How well do first-principles methods describe UMo5O16 (P2)?

### Volume
| source | value | notes |
|---|---|---|
| lab | 13.36 Å³/atom | 293 K, diffraction |
| r2SCAN+U | 13.34 Å³/atom | calculated |